formula  symmetry  method  result  expt.
MnSnTe₂  I4₁/amd, no. 141  r2SCAN  cell volume per atom 28.7 Å³ per atom  -
MoO₃  Ima2, no. 46  DD-r2SCANH with spin-orbit coupling  DD-r2SCANH minimum direct gap minus fundamental gap 0.00 eV  -
Sr₃(SO₄)₂(TeO₃)  P1, no. 1  HSE06  calculated VBM–CBM gap 6.11 eV  -
NiV₂Se₄  C2/m, no. 12  r2SCAN  formation energy from the elements -0.81 eV per atom  -
K3Bi2Br9  R32  r2SCAN+rVV10  net magnetic moment μ 0.00 μB per atom  -
CsFeF₄  P4/mmm, no. 123  r2SCAN+U  D_calc 4.31 g/cm^3; signed distance to the hull of all other phases (positive above) -22 meV/atom  -
Tl2UO4  Pbam  r2SCAN  D_calc 9.04 g/cm^3; cohesive energy (E_coh) 5.25 eV per atom  -
LiBeBO₃  P1, no. 1  r2SCAN  cell volume per atom 7.9 Å³ per atom  LiBeBO3 (P-1): volume 8.54 Å³/atom (293 K, diffraction)
SmPtSb  P63mc  r2SCAN  formation energy from the elements -1.26 eV per atom  -
LaIn(BO3)2  R-3  r2SCAN+U  cell volume per atom 12.1 Å³ per atom  -
RbNdBeO₃  P6₃/mmc, no. 194  r2SCAN  cell volume per atom 15.7 Å³ per atom  -
MnTi2Cl6  P-3m1  r2SCAN+U+rVV10  D_calc 2.93 g/cm^3; signed distance to the hull of all other phases (positive above) 0 meV/atom  -
CoS  R3̄m, no. 166  r2SCAN  D_calc 5.29 g/cm^3; signed distance to the hull of all other phases (positive above) 163 meV/atom; cohesive energy (E_coh) 4.19 eV per atom; density of states at the Fermi level 0.39 per eV per atom  CoS (P63/mmc): cohesive energy 4.1 eV per atom; CoS (phase not stated): density 5.45 g/cm³ (described as amorphous powder)
Na₂SnSiS₄  I4̄2m, no. 121  HSE06  calculated smallest direct gap 2.85 eV  -
SrBe₂N₂  I4/mcm, no. 140  HSE06  cell volume per atom 11.8 Å³ per atom  volume 11.93 Å³/atom (diffraction)
MnNb2O6  P-31m  r2SCAN+U  largest atomic magnetic moment 4.31 μB; saturation magnetization 0.00 T; ferromagnetic stabilization energy relative to the lowest competing magnetic order -6 meV per magnetic atom  -
NaH₂PO₄·H₂O  Pna2₁, no. 33  r2SCAN  net magnetic moment μ 0.00 μB per atom  -
BaSn  Cmcm  r2SCAN+rVV10  net magnetic moment μ 0.00 μB per atom  -
Mg2Nb  P4/nmm  r2SCAN  cell volume per atom 20.9 Å³ per atom  -
Pb₃TiO₅  P1, no. 1  r2SCAN  r2SCAN electronic dielectric constant 5.25  -
Li₂Hg₄O₃  Fmm2, no. 42  r2SCAN  cell volume per atom 17.6 Å³ per atom  -
U₂Os₃Si  P6₃/mmc, no. 194  r2SCAN  formation energy from the elements -0.42 eV per atom  -
PaO₂Br  Cmcm, no. 63  r2SCAN+rVV10  formation energy from the elements -3.25 eV per atom  -
MnO₂  P4₂/m, no. 84  r2SCAN  cell volume per atom 13.7 Å³ per atom  MnO2 (P42/mnm): volume 9.25 Å³/atom (diffraction)
Li₂ZrF₆  C2/c, no. 15  DD-r2SCANH with spin-orbit coupling  calculated VBM–CBM gap 11.10 eV  -
Li₂BeO₂  P2₁/c, no. 14  HSE06  calculated smallest direct gap 7.56 eV  -
BaReO₃  Pm3̄m, no. 221  HSE06  formation energy from the elements -2.14 eV per atom  -
IrTeI  F-43m  r2SCAN+D4  net magnetic moment μ 0.00 μB per atom  -
TiCoBe₂  R3̄m, no. 166  r2SCAN  cell volume per atom 10.7 Å³ per atom  -
NaHfReH₆  F4̄3m, no. 216  HSE06  calculated VBM–CBM gap 3.27 eV  -
LiEu₄MgN₂  R3̄m, no. 166  r2SCAN  net magnetic moment μ 3.67 μB per atom  -
K₂Bi₄O₉  Cmm2, no. 35  the learned potential PET-MAD, at its own relaxed structure and not DFT's  volume after relaxation with a machine-learning potential only 15.92 Å³ per atom; formation energy after relaxation with a machine-learned potential only -1.236 eV per atom; energy above the convex hull after relaxation with a machine-learned potential alone 54 meV/atom  -